DFT results

compound	symmetry	case	theory	atomic volume [Å³/atom]	measured
MgAu₂SnSe₃Te	Cm	-	PET-OMat-S (machine-learned potential)	29	-
Sc₂SnSe₃S	Cm	-	HSE	26	-
Ba₃B₂Ti₃O₁₂	P-62m	-	r2SCAN+D3(BJ)-ATM	13	volume = 13.03 Å³/atom (diffraction)
TiIrRhPt	Pmmm	+1.5% uniaxial strain along [100]	PET-OMAD-S (machine-learned potential)	14	-